When Ga2TeSe (Pbcm) is calculated with PET-MAD-S 1.6 (machine-learned potential), the volume is 26.6 Å³ per atom.

When In2GaSbAs4 (I-4) (lattice fixed to that of In2GaAlAs4) is calculated with PBEsol, the density of states within about 0.2 eV of the Fermi level is 0.338 states/eV per atom.

We ran PET-MAD-S 1.6 (machine-learned potential) on Cs2PbO3 (Cmc2_1) (+2% [001] uniaxial strain) and found that its volume is 22.9 Å³ per atom.

We ran SevenNet-l3i5 (machine-learned potential) on Li2AuSn (F-43m) ((111)-plane biaxial strain: -2.4%) and found that its volume is 17.1 Å³ per atom. In the lab, unstrained Li2AuSn (F-43m) shows a volume of 16.68 Å³/atom (diffraction).